Relaxed structures from a DFT study of interstitial Pt in MgF2 (P42/mnm)

They can include metastable forms and reference structures, such as a clean host or a free molecule. Learned potentials proposed many of the starting structures, and made any amorphous part.

A periodic cell (F52Mg26Pt, charge +2), relaxed in r2SCAN with forces of up to 0.45 eV/Å left:
79
Lattice="9.2388 0 -3.0447 0 4.6194 -9.1341 4.6194 9.2388 0" pbc="T T T"
Mg 11.562 11.384 -10.753
F 10.285 12.94 -10.766
Mg 6.999 7.081 -10.68
F 10.179 8.556 -10.679
F 8.176 5.437 -10.564
F 8.277 10.2 -10.63
Mg 6.198 4.446 -9.125
Mg 9.311 4.62 -9.119
Pt 3.545 5.247 -9.128
F 10.456 6.166 -9.051
F 1.105 6.271 -9.082
F 6.097 6.284 -9.126
F 3.398 7.341 -9.122
F 7.946 7.9 -9.135
Mg 4.753 9.309 -9.131
Mg 9.245 9.35 -9.112
F 6.038 10.766 -9.121
F 10.627 10.755 -9.12
F 7.934 12.495 -9.118
F 12.375 12.493 -9.141
F 8.152 5.431 -7.688
F 0.975 3.819 -7.623
Mg 11.552 6.962 -7.576
Mg 7.015 7.077 -7.572
F 5.599 8.416 -7.612
F 10.209 8.442 -7.615
F 3.665 10.011 -7.649
F 12.909 10.061 -7.628
F 8.309 10.182 -7.597
F 5.663 3.709 -7.479
Mg 2.077 7.059 -7.476
Mg 11.575 11.404 -7.494
Mg 6.924 11.561 -7.547
F 3.419 5.464 -7.175
F 3.27 3.171 -6.053
F 7.885 3.157 -6.065
Mg 9.178 4.653 -6.111
F 5.974 6.081 -6.145
F 10.563 6.062 -6.123
F 3.202 7.839 -6.089
F 7.892 7.842 -6.053
Mg 4.634 9.203 -6.075
Mg 9.244 9.259 -6.089
F 5.934 10.697 -6.093
Mg 4.685 4.573 -5.964
F 10.602 10.659 -6.013
Mg 2.303 2.297 -4.57
F 0.905 3.745 -4.57
F 10.129 3.866 -4.557
F 8.216 5.514 -4.615
Mg 6.887 6.936 -4.572
Mg 11.541 6.896 -4.596
F 5.551 8.354 -4.557
F 10.229 8.352 -4.623
F 8.308 10.126 -4.578
F 12.88 10.094 -4.561
Mg 6.927 2.305 -4.524
F 5.565 3.725 -4.468
F 3.674 5.512 -4.53
F 1.226 1.482 -3.113
F 7.899 3.228 -3.056
Mg 9.144 4.735 -3.069
F 10.557 6.072 -3.107
F 7.901 7.768 -3.073
Mg 9.309 9.177 -3.148
Mg 9.152 0.012 -3.032
F 6.014 1.43 -2.967
F 3.161 3.225 -3.021
Mg 4.565 4.629 -3.008
F 5.935 6.074 -3.03
F 12.527 7.738 -3.042
F 3.285 7.767 -3.014
Mg 4.599 9.21 -3.035
F 3.445 0.841 -1.936
Mg 2.045 2.393 -1.638
Mg 6.9 6.962 -1.575
F 5.577 3.795 -1.513
F 5.617 8.457 -1.475
F 3.631 5.42 -1.434

A periodic cell (F52Mg26Pt, charge -1, atomic moments summing to 0.8 μB), relaxed in r2SCAN with forces of up to 0.12 eV/Å left:
79
Lattice="9.2388 0 -3.0447 0 4.6194 -9.1341 4.6194 9.2388 0" pbc="T T T"
F 8.2 9.967 -10.812
F 10.36 13.005 -10.848
Mg 6.956 6.966 -10.677
Mg 11.658 11.562 -10.682
F 8.317 5.538 -10.647
F 10.142 8.481 -10.606
F 8.41 11.961 -9.48
Mg 4.855 4.462 -9.303
F 6.056 6.019 -9.153
Mg 9.165 9.38 -9.155
F 7.738 3.299 -9.072
Mg 9.221 4.641 -9.124
F 10.531 6.146 -9.054
F 3.208 7.901 -9.109
F 7.83 7.871 -9.12
Mg 4.659 9.257 -9.131
F 6.077 10.653 -9.129
F 10.691 10.666 -9.149
Pt 2.636 4.722 -8.3
F 5.579 3.768 -7.575
F 8.321 5.547 -7.607
Mg 6.918 6.929 -7.602
Mg 11.53 6.995 -7.601
F 5.545 8.35 -7.589
F 10.118 8.408 -7.621
F 3.765 10.162 -7.61
F 8.282 10.156 -7.566
F 12.994 10.21 -7.583
Mg 11.552 11.559 -7.594
Mg 2.23 7.121 -7.541
Mg 6.908 11.557 -7.528
F 5.138 12.631 -7.482
F 3.92 6.056 -7.155
F 7.872 3.229 -6.081
Mg 9.247 4.659 -6.115
F 10.619 6.082 -6.113
F 7.845 7.85 -6.09
Mg 4.632 9.26 -6.065
Mg 9.228 9.255 -6.104
F 10.62 10.672 -6.097
Mg 4.633 4.63 -6.049
F 6.133 5.975 -6.037
F 3.102 8.061 -5.992
F 6.053 10.603 -6.011
F 3.314 3.137 -5.926
F 10.264 3.848 -4.675
Mg 6.947 2.319 -4.588
F 0.921 3.724 -4.574
F 8.364 5.543 -4.573
Mg 6.962 6.932 -4.562
Mg 11.557 6.923 -4.586
F 5.534 8.32 -4.568
F 10.175 8.337 -4.626
F 8.331 10.126 -4.571
F 12.885 10.091 -4.622
Mg 2.317 2.3 -4.497
F 5.565 3.737 -4.538
F 3.686 5.552 -4.522
Mg 9.238 0.048 -3.052
F 6.057 1.431 -3.086
F 7.858 3.205 -3.097
Mg 9.291 4.57 -3.105
F 5.999 6.052 -3.066
F 3.234 7.848 -3.054
F 7.886 7.841 -3.077
F 12.49 7.838 -3.131
Mg 9.298 9.246 -3.122
F 1.412 1.393 -3.004
F 3.246 3.228 -3.023
Mg 4.624 4.634 -3.041
F 10.669 6.026 -3.042
Mg 4.633 9.233 -3.046
F 3.854 0.976 -1.676
Mg 6.978 6.899 -1.558
F 5.554 8.319 -1.553
Mg 2.349 2.3 -1.482
F 5.547 3.728 -1.519
F 3.733 5.54 -1.516
F 0.954 1.884 -0.148

A periodic cell (F128Mg64Pt, charge +2), relaxed in r2SCAN with forces of up to 0.21 eV/Å left:
193
Lattice="-9.2388 -9.2388 0 9.2388 -9.2388 0 0 -9.2388 12.1788" pbc="T T T"
F 1.15 -16.844 0.001
F -1.4 -15.27 0.002
Mg -0.048 -13.837 0.001
F -3.235 -12.441 0.001
F 1.311 -12.397 0
F 6.018 -12.429 0
F -1.418 -10.698 0.001
F 3.195 -10.661 0.001
F -5.91 -10.592 0.001
Mg -2.747 -9.304 0.002
Mg 0.158 -9.281 0
Mg 4.599 -9.237 -0.001
Mg 9.184 -9.215 0.001
Pt -5.661 -8.606 0.007
F 1.355 -7.791 0
F 5.982 -7.816 0.001
F -3.193 -7.511 -0.001
F -5.815 -6.517 0.002
F -1.307 -5.959 -0.001
F 3.222 -6.025 0.001
Mg -4.556 -4.578 0
Mg 4.606 -4.634 0.001
Mg 0.059 -4.539 0.001
F 1.438 -3.12 0.002
F -1.367 -1.422 0.001
F -1.137 -8.474 1.354
F -0.955 -17.597 1.541
Mg -2.333 -16.171 1.528
F -3.701 -14.732 1.532
F 0.926 -14.651 1.516
F 3.619 -13.051 1.466
F -0.941 -12.994 1.544
F -5.531 -12.938 1.515
Mg 2.293 -11.573 1.528
Mg 6.928 -11.538 1.524
F 5.532 -10.138 1.504
F -8.241 -10.05 1.507
F 3.66 -8.348 1.513
Mg 2.303 -6.911 1.522
F -3.702 -5.458 1.538
F 0.943 -5.472 1.518
F -0.912 -3.708 1.526
Mg -2.343 -11.715 1.62
Mg -6.918 -11.541 1.575
F -3.538 -10.111 1.561
F 0.896 -10.14 1.551
Mg -2.247 -6.743 1.568
Mg 2.093 -16.119 1.66
F -5.757 -8.403 1.948
F -3.253 -17.063 3.039
F -1.382 -15.276 3.04
F 1.366 -12.442 3.05
F 5.975 -12.447 3.018
F 3.229 -10.681 3.024
F 7.855 -10.672 3.033
Mg 4.607 -9.248 3.023
F -3.212 -7.805 2.992
F 1.298 -7.819 2.991
F 3.204 -6.041 3.038
Mg -0.04 -18.491 3.068
F 1.259 -17.013 3.136
F 3.176 -15.262 3.051
Mg -4.657 -13.882 3.07
Mg -0.01 -13.854 3.093
Mg 4.574 -13.844 3.061
F -3.274 -12.47 3.122
F -7.85 -12.415 3.054
F -5.92 -10.708 3.07
F -1.403 -10.704 3.055
Mg -0.043 -9.273 3.068
F -1.337 -6.027 3.086
Mg 0.025 -4.589 3.056
Mg -4.516 -9.304 3.157
F 5.514 -14.776 4.542
Mg 6.913 -11.564 4.546
F 5.535 -10.144 4.535
F 3.662 -8.356 4.526
Mg 2.277 -6.949 4.543
F 0.936 -19.369 4.557
F -0.961 -17.605 4.586
F 3.716 -17.593 4.6
Mg -2.319 -16.173 4.564
Mg 2.308 -16.184 4.625
F -3.712 -14.772 4.571
F 0.928 -14.752 4.59
F -5.564 -12.98 4.585
F -0.931 -12.972 4.588
F 3.673 -12.968 4.572
F 8.31 -12.964 4.556
Mg -2.304 -11.581 4.633
Mg -6.921 -11.548 4.595
Mg 2.297 -11.548 4.569
F 0.904 -10.142 4.562
F -0.964 -8.367 4.553
Mg -2.326 -6.931 4.59
F 0.927 -5.514 4.558
F -3.653 -10.151 4.651
Mg 4.611 -9.236 6.033
F 1.372 -21.681 6.092
F -1.379 -19.916 6.059
Mg -0.014 -18.492 6.087
Mg 4.606 -18.475 6.147
F -3.249 -17.064 6.083
F 1.364 -17.08 6.12
F 5.987 -17.066 6.097
F -6.015 -15.295 6.063
F -1.394 -15.272 6.089
F 3.224 -15.292 6.119
Mg -4.634 -13.88 6.094
Mg -0.002 -13.861 6.109
Mg 4.606 -13.879 6.087
F -3.243 -12.476 6.125
F 6 -12.478 6.055
F 1.373 -12.438 6.089
F -1.384 -10.674 6.122
F -6.011 -10.649 6.108
F 3.23 -10.646 6.073
Mg -0.016 -9.253 6.095
F 1.366 -7.844 6.061
F -1.397 -6.037 6.091
Mg -0.003 -4.628 6.072
Mg -2.301 -20.823 7.548
F -3.649 -19.391 7.528
F -0.931 -22.216 7.593
Mg 2.296 -20.789 7.612
F 0.905 -19.381 7.619
F -5.521 -17.595 7.581
F -0.962 -17.605 7.627
Mg -6.931 -16.188 7.556
Mg -2.322 -16.166 7.589
Mg 2.275 -16.185 7.636
Mg 6.917 -16.175 7.617
F -8.313 -14.758 7.591
F -3.724 -14.776 7.638
F 5.526 -14.773 7.611
F 0.928 -14.747 7.622
F -5.566 -12.969 7.609
F -0.93 -12.959 7.624
F 3.676 -12.977 7.596
Mg -2.33 -11.562 7.634
Mg 2.319 -11.544 7.586
F -3.709 -10.144 7.645
F 0.933 -10.13 7.624
F -0.962 -8.366 7.597
F 3.659 -17.595 7.656
Mg -4.511 -18.544 9.024
F -7.975 -17.018 9.047
Mg -0.01 -23.097 9.088
F -3.273 -21.709 9.059
F 1.366 -21.684 9.131
F -1.4 -19.946 9.125
Mg -0.043 -18.511 9.113
F 5.983 -17.063 9.143
F -6.063 -15.264 9.128
F -1.336 -15.261 9.094
F 3.205 -15.279 9.142
F 7.855 -15.278 9.14
Mg 4.582 -13.881 9.112
Mg -4.665 -13.845 9.119
Mg 0.025 -13.822 9.124
F 1.389 -12.41 9.127
F -1.387 -10.669 9.147
F 3.32 -10.704 9.113
Mg -0.041 -9.253 9.113
F 3.228 -19.922 9.157
Mg 4.604 -18.487 9.158
F 1.298 -17.056 9.188
F -3.208 -17.043 9.185
F -3.265 -12.448 9.162
F -5.744 -17.637 10.237
Mg -7.144 -16.12 10.521
F -0.942 -22.235 10.636
Mg -2.342 -20.954 10.561
F 0.898 -19.379 10.628
F -3.536 -19.349 10.619
F 8.283 -17.596 10.641
Mg -2.246 -15.982 10.61
F -3.702 -14.698 10.641
F 5.538 -14.731 10.649
Mg 2.321 -11.541 10.607
F 0.925 -23.892 10.665
F 3.619 -22.292 10.715
Mg 2.293 -20.812 10.652
F 5.53 -19.378 10.675
F 3.658 -17.588 10.667
Mg 2.305 -16.15 10.657
Mg 6.904 -16.169 10.653
F 0.944 -14.709 10.661
F -0.911 -12.944 10.655
F 3.707 -12.938 10.667
Mg -2.312 -11.537 10.655
F 0.996 -10.05 10.675
F -1.133 -17.712 10.822

A periodic cell (F128Mg64Pt), relaxed in r2SCAN with forces of up to 0.16 eV/Å left:
193
Lattice="-9.2388 -9.2388 0 9.2388 -9.2388 0 0 -9.2388 12.1788" pbc="T T T"
F 3.215 -15.22 -0.001
F -3.234 -12.451 0.003
F 1.409 -12.466 0
F -5.825 -10.949 0.001
F 7.655 -10.694 0
F -1.412 -10.618 0.001
F 3.21 -10.641 -0.001
Mg 9.027 -9.425 -0.001
Pt -6.897 -9.268 0
Mg 0.012 -9.232 0
Mg 4.61 -9.247 0
Mg -4.391 -9.05 0.001
F -3.028 -7.778 -0.001
F 1.412 -7.838 0.001
F -1.381 -5.972 0
F 3.214 -6.017 -0.001
Mg -4.609 -4.628 0
Mg -0.007 -4.611 0
Mg 4.605 -4.615 0.001
F -3.233 -3.265 0
F 1.405 -3.259 0
F -0.912 -17.596 1.508
Mg -2.303 -16.171 1.514
F -3.704 -14.772 1.513
F 0.933 -14.739 1.545
F 3.715 -12.955 1.531
F -0.91 -12.946 1.514
Mg 2.313 -11.552 1.524
Mg -2.311 -11.546 1.519
F 0.907 -10.159 1.522
F 5.488 -10.175 1.529
F -3.696 -10.114 1.512
F -0.865 -8.304 1.53
F 3.715 -8.32 1.521
Mg 2.311 -6.925 1.525
F -3.7 -5.53 1.544
F 0.907 -5.524 1.533
F -0.916 -3.71 1.546
Mg 2.389 -16.088 1.584
F -5.556 -12.991 1.554
Mg -7.005 -11.631 1.587
Mg 6.877 -11.589 1.561
Mg -2.252 -6.887 1.562
F -8.667 -10.476 1.663
F -5.193 -7.994 1.664
F -3.206 -17.089 3.036
F 1.432 -17.114 3.016
F -1.39 -15.26 3.029
Mg -4.614 -13.873 3.048
Mg 0 -13.848 3.046
F -3.224 -12.457 3.031
F -6.046 -10.608 3.022
F -1.406 -10.63 3.04
F 3.213 -10.633 3.045
Mg 0.007 -9.24 3.048
Mg 4.617 -9.238 3.046
F 1.41 -7.846 3.045
Mg -0.04 -18.501 3.063
F 3.179 -15.183 3.123
Mg 4.619 -13.86 3.068
F -7.802 -12.532 3.124
F 1.406 -12.457 3.051
F 6.008 -12.487 3.08
F 7.715 -10.599 3.096
Mg -4.579 -9.214 3.061
F -3.095 -7.878 3.095
F -1.386 -5.992 3.082
F 3.219 -6.023 3.054
Mg 0.002 -4.621 3.07
F 0.891 -19.41 4.572
F -0.886 -17.549 4.575
F 3.728 -17.549 4.571
Mg -2.301 -16.168 4.553
Mg 2.294 -16.181 4.583
F -3.705 -14.779 4.561
F 0.889 -14.787 4.566
F 5.53 -14.786 4.582
F -5.507 -12.934 4.567
F -0.908 -12.939 4.56
F 3.726 -12.93 4.588
F 8.329 -12.933 4.583
Mg 6.901 -11.554 4.599
Mg -6.913 -11.541 4.585
Mg -2.313 -11.549 4.556
Mg 2.318 -11.546 4.566
F -3.727 -10.166 4.573
F 0.909 -10.162 4.564
F 5.496 -10.161 4.582
F -0.875 -8.318 4.583
F 3.716 -8.318 4.564
Mg -2.282 -6.927 4.598
Mg 2.306 -6.934 4.566
F 0.896 -5.551 4.59
Mg 0.001 -23.09 6.098
F -1.417 -19.871 6.106
F 3.208 -19.855 6.09
Mg -4.62 -18.465 6.086
Mg 0.003 -18.493 6.093
Mg 4.617 -18.468 6.093
F -3.201 -17.086 6.073
F 1.412 -17.105 6.089
F -6.027 -15.255 6.081
F 3.21 -15.257 6.097
F -1.402 -15.242 6.066
F 7.835 -15.243 6.111
Mg -4.619 -13.868 6.082
Mg 4.618 -13.869 6.097
Mg 0.004 -13.85 6.081
F -7.829 -12.464 6.1
F -3.214 -12.476 6.067
F 1.412 -12.462 6.082
F 6.023 -12.476 6.113
F -1.413 -10.631 6.076
F 3.211 -10.615 6.088
Mg 0.005 -9.252 6.085
F 1.414 -7.864 6.089
F -3.204 -7.849 6.103
F -0.912 -22.179 7.619
Mg -2.316 -20.789 7.627
Mg 2.316 -20.785 7.614
F -3.729 -19.405 7.606
F 0.905 -19.401 7.616
F -0.874 -17.556 7.597
F 3.713 -17.559 7.614
F -5.509 -17.547 7.608
Mg -6.943 -16.178 7.594
Mg -2.28 -16.164 7.58
Mg 2.304 -16.174 7.612
Mg 6.935 -16.17 7.623
F -8.351 -14.788 7.612
F -3.707 -14.785 7.597
F 0.896 -14.79 7.59
F 5.531 -14.78 7.617
F -5.512 -12.928 7.59
F -0.909 -12.933 7.596
F 3.733 -12.934 7.612
Mg -2.336 -11.554 7.58
Mg 2.329 -11.538 7.595
F -3.742 -10.163 7.595
F 0.895 -10.168 7.607
F -0.889 -8.312 7.604
Mg -0.002 -23.089 9.132
F 1.403 -21.699 9.127
F -1.408 -19.869 9.143
F 3.211 -19.873 9.134
Mg -4.579 -18.453 9.118
Mg 0.005 -18.48 9.133
Mg 4.615 -18.48 9.13
F -3.094 -17.116 9.084
F 1.41 -17.086 9.133
F 6.029 -17.091 9.138
F 3.219 -15.265 9.126
F 7.845 -15.263 9.147
F -6.059 -15.181 9.055
F -1.385 -15.229 9.097
Mg -4.619 -13.857 9.11
Mg 0.003 -13.858 9.11
Mg 4.623 -13.874 9.13
F -3.23 -12.486 9.099
F 1.44 -12.531 9.054
F -1.523 -10.599 9.082
Mg -0.039 -9.263 9.116
F -3.227 -21.696 9.15
F -7.806 -17.114 9.161
F 3.195 -10.608 9.159
F -5.194 -17.232 10.514
F 0.574 -10.477 10.516
F 0.934 -23.98 10.632
F 3.715 -22.194 10.648
F 5.487 -19.414 10.649
F -0.865 -17.541 10.65
Mg -6.849 -16.087 10.592
Mg -2.251 -16.125 10.616
F -3.7 -14.767 10.633
F 0.907 -14.763 10.646
F 3.683 -12.993 10.626
F -0.915 -12.948 10.634
Mg -2.362 -11.588 10.618
Mg 2.235 -11.632 10.594
F -0.912 -22.186 10.664
Mg -2.313 -20.786 10.664
Mg 2.311 -20.793 10.654
F -3.697 -19.353 10.668
F 0.907 -19.398 10.658
F 3.715 -17.561 10.656
F 8.325 -17.598 10.669
Mg 2.31 -16.166 10.654
Mg 6.933 -16.174 10.66
F 5.534 -14.773 10.665
F 1.25 -26.067 12.177
F -1.382 -24.507 12.176
Mg 0.014 -23.103 12.177
F 6.035 -17.101 12.177

A periodic cell (F128Mg64Pt, charge -1, atomic moments summing to 0.9 μB), relaxed in r2SCAN:
193
Lattice="-9.2388 -9.2388 0 9.2388 -9.2388 0 0 -9.2388 12.1788" pbc="T T T"
F -1.416 -15.244 -0.001
F 3.205 -15.212 -0.001
Mg 0.048 -13.909 0
Mg -4.67 -13.804 0
F -3.201 -12.473 0.001
F 1.403 -12.457 0
F -5.604 -11.14 -0.001
F 7.671 -10.652 -0.001
F -1.395 -10.625 0.001
F 3.204 -10.636 0
Pt -6.921 -9.254 0.009
Mg 0.01 -9.23 0
Mg 4.609 -9.246 0
Mg -4.429 -9.132 0
F -3.048 -7.82 -0.001
F 1.416 -7.84 0
F -1.381 -5.988 0.001
F 3.217 -6.02 0
Mg -4.617 -4.632 0
Mg -0.001 -4.606 0
F 1.414 -3.267 0
F -3.237 -3.249 -0.001
F -0.974 -17.608 1.544
Mg -2.32 -16.159 1.515
Mg 2.336 -16.162 1.529
F -3.717 -14.767 1.511
F -0.901 -12.947 1.513
F 3.717 -12.942 1.529
Mg -6.957 -11.556 1.531
Mg -2.299 -11.556 1.517
Mg 2.306 -11.557 1.526
F 0.911 -10.153 1.523
F 5.484 -10.171 1.532
F -3.643 -10.106 1.545
F -0.863 -8.306 1.532
F 3.709 -8.324 1.524
Mg 2.315 -6.919 1.527
F -3.691 -5.524 1.538
F 0.903 -5.535 1.53
F -0.927 -3.715 1.538
F 0.965 -14.68 1.596
F -5.589 -13.042 1.6
Mg 6.894 -11.57 1.554
Mg -2.272 -6.906 1.556
F -8.698 -10.496 1.692
F -5.163 -7.979 1.693
F -3.231 -17.071 3.048
F 1.395 -17.108 3.045
F -1.403 -15.248 3.037
F -3.218 -12.465 3.038
F -6.013 -10.611 3.048
F -1.388 -10.643 3.049
F 3.211 -10.63 3.048
Mg 4.614 -9.237 3.05
F 1.409 -7.848 3.047
Mg -0.048 -18.509 3.059
F 3.166 -15.199 3.093
Mg -4.618 -13.881 3.057
Mg 4.606 -13.875 3.051
Mg -0.001 -13.835 3.056
F -7.789 -12.518 3.095
F 6 -12.489 3.071
F 1.396 -12.432 3.069
F 7.695 -10.596 3.114
Mg -4.574 -9.207 3.058
Mg 0.007 -9.24 3.051
F -3.077 -7.881 3.113
F -1.38 -5.991 3.073
F 3.226 -6.047 3.071
Mg 0.014 -4.604 3.052
F 0.89 -19.411 4.577
F -0.904 -17.556 4.579
F 3.727 -17.544 4.577
Mg -2.302 -16.166 4.556
Mg 2.291 -16.174 4.561
F -3.707 -14.779 4.575
F 0.888 -14.772 4.58
F 5.527 -14.787 4.574
F -5.509 -12.944 4.581
F -0.911 -12.935 4.574
F 3.722 -12.935 4.579
F 8.329 -12.933 4.575
Mg 6.892 -11.561 4.595
Mg -6.914 -11.544 4.562
Mg -2.317 -11.548 4.557
Mg 2.321 -11.541 4.576
F -3.715 -10.158 4.579
F 0.915 -10.152 4.573
F 5.486 -10.165 4.589
F -0.868 -8.315 4.588
F 3.707 -8.326 4.573
Mg -2.273 -6.919 4.595
Mg 2.3 -6.938 4.576
F 0.898 -5.544 4.58
Mg 0.006 -23.084 6.087
F -1.418 -19.875 6.102
F 3.211 -19.86 6.081
Mg -4.621 -18.463 6.093
Mg 0.001 -18.491 6.085
Mg 4.616 -18.464 6.086
F -3.202 -17.079 6.077
F 1.406 -17.096 6.08
F -6.033 -15.257 6.091
F 3.205 -15.258 6.088
F -1.401 -15.235 6.07
F 7.839 -15.238 6.109
Mg -4.626 -13.871 6.093
Mg 4.613 -13.873 6.087
Mg 0.006 -13.843 6.091
F -7.826 -12.459 6.09
F -3.219 -12.478 6.07
F 1.414 -12.458 6.091
F 6.019 -12.48 6.109
F -1.417 -10.634 6.078
F 3.213 -10.62 6.098
Mg 0.004 -9.252 6.092
F 1.407 -7.856 6.098
F -3.202 -7.843 6.101
F -0.912 -22.176 7.605
Mg -2.318 -20.789 7.623
Mg 2.319 -20.778 7.604
F -3.715 -19.397 7.6
F 0.912 -19.39 7.606
F -0.868 -17.551 7.591
F 3.704 -17.565 7.605
F -5.51 -17.544 7.602
Mg -6.945 -16.173 7.618
Mg -2.274 -16.154 7.585
Mg 2.298 -16.176 7.602
Mg 6.936 -16.168 7.622
F -8.351 -14.774 7.599
F -3.712 -14.783 7.605
F 0.897 -14.781 7.599
F 5.531 -14.781 7.604
F -5.517 -12.932 7.6
F -0.908 -12.929 7.604
F 3.731 -12.944 7.598
Mg -2.347 -11.559 7.584
Mg 2.328 -11.542 7.617
F -3.753 -10.163 7.59
F 0.892 -10.171 7.601
F -0.904 -8.317 7.599
Mg -0.001 -23.075 9.123
F -3.217 -21.707 9.142
F 1.393 -21.671 9.109
F -1.388 -19.884 9.131
F 3.21 -19.868 9.132
Mg 0.005 -18.479 9.128
Mg 4.613 -18.476 9.128
Mg -4.573 -18.445 9.12
F -7.843 -17.109 9.134
F -3.078 -17.117 9.068
F 1.409 -17.086 9.131
F 6.007 -17.073 9.129
F 3.225 -15.287 9.108
F -6.072 -15.197 9.086
F -1.38 -15.226 9.107
F 7.836 -15.25 9.141
Mg -4.634 -13.872 9.128
Mg 4.621 -13.883 9.121
Mg 0.015 -13.839 9.127
F -3.24 -12.486 9.107
F 1.452 -12.515 9.085
F -1.543 -10.595 9.065
F 3.226 -10.609 9.133
Mg -0.047 -9.269 9.119
F -5.167 -17.221 10.487
F 0.545 -10.491 10.487
F 0.966 -23.92 10.583
F 5.483 -19.409 10.646
F -3.642 -19.345 10.632
F 8.264 -17.607 10.632
F -0.864 -17.544 10.646
Mg -6.903 -16.164 10.65
Mg -2.271 -16.142 10.624
F -3.692 -14.761 10.641
F 0.903 -14.774 10.648
F -0.927 -12.951 10.641
F 3.651 -13.042 10.577
Mg -2.345 -11.569 10.624
F -0.902 -22.187 10.667
F 3.716 -22.18 10.65
Mg -2.3 -20.796 10.663
Mg 2.305 -20.796 10.653
F 0.91 -19.391 10.656
F 3.708 -17.563 10.655
Mg 2.314 -16.158 10.652
Mg 6.918 -16.16 10.662
F 5.521 -14.768 10.666
Mg 2.285 -11.555 10.65
F 0.996 -25.835 12.177
Mg 9.058 -18.581 12.177
F 6.014 -17.09 12.177
